DFT results

Experimentally, CrSi2 (P6422) has a highest zone-centre phonon of 456 cm⁻¹ (single crystal, 295 K, circularly polarised Raman). SevenNet-0 (machine-learned potential) predicts that CrSi2 in P6422, no. 181 (remark: without LO-TO splitting) has a highest optical phonon frequency at Γ of 357 1/cm.

DFT-HSE06 predicts that Rb2Li2PbO4 in C2/m, no. 12 has a calculated bandgap energy of 3.02 eV.

DFT-r2SCAN gives Ba2SiF8 in C2/m, no. 12 (remark: doubtful) an orientationally averaged effective hole mass (harmonic average) of 2.749 m_0.

DFT-PBEsol predicts that Ag2Au2SnPbO4 in C2 has a shear modulus (VRH average) of 15.87 GPa, an isotropic Young's modulus in the Voigt–Reuss–Hill (VRH) scheme of 43.74 GPa, a frequency of the highest optical mode at Γ in the computed cell of 535.6 1/cm, an enthalpy of mixing ΔH_mix from the C2/c end members AgAuPbO2 and AgAuSnO2 of -3.636 meV per atom, a Hill-averaged Poisson ratio of 0.379 and a polycrystalline longitudinal sound velocity of 2.860 km/s.

B1WC gives RbMgBi in P4/nmm, no. 129 (-0.75% equibiaxial strain in (110)) a calculated minimum vertical band gap of 1.217 eV, an E(ε) − E(0) of 0.668 meV per atom and a mean biaxial stress (tension positive) of -0.354 GPa.

DFT-HSE06 gives Nb3Mo2Co in P4/mmm an average volume per atom of 15.7 A^3/atom.

RS-DDH predicts that Li3AsSe3S in Cm, no. 8 has a calculated bandgap energy of 3.01 eV.

DFT (LDA) predicts that CuAu-ordered Ga0.5Al0.5N (at a pressure of 6 GPa) has a calculated minimum vertical band gap of 3.094 eV.